First-principles data

TiCs₂Se₃ (Cmcm, orthorhombic) by PBEsol => mean atomic volume 33.7 Å^3/atom
HfS2 (R-3m), +1% uniaxial strain along [0001] by rev-vdW-DF2 => computed electronic band gap 0.92 eV [measured: unstrained HfS2 (P-3m1): band gap = 2.06 eV (20 K, transmittance and thermoreflectance)]
HfLu₂O₅ (C2/c, monoclinic) by PBEsol => computed minimum direct band gap 4.480 eV
B19 TiPt (Pmma) by PET-OMat-S (machine-learned potential) => wavenumber of the lowest-lying optical phonon at the Brillouin zone centre (negative if imaginary) 64.98 cm⁻¹
ordered Mg₀.₄Zn₀.₆S₀.₄Te₀.₆ (Imm2, orthorhombic) by r²SCAN+D3(BJ)-ATM (remark: doubtful: it includes the strain energy of another functional's geometry) => heat of formation -0.88 eV per atom
AlLuIn₂S₆ (R3, rhombohedral) by r²SCAN => wavenumber of the lowest-lying optical phonon at the Brillouin zone centre (negative if imaginary) 73.45 cm⁻¹, orientationally averaged electronic relative permittivity εr,∞ 7.035, direction-averaged n(0) 2.652, double refraction (ne − no) -0.034
NbTa₂MoC₄ (Pmmm, orthorhombic) by PBEsol => heat of formation -0.48 eV per atom
AuAg₂Pd₆Lu₃ (C2/m, monoclinic) by MS-B86bl (remark: doubtful: it includes the strain energy of another functional's geometry) => alloy formation enthalpy from the P4/mmm parent compounds LuPd₂Ag and LuPd₂Au -1.632 meV/atom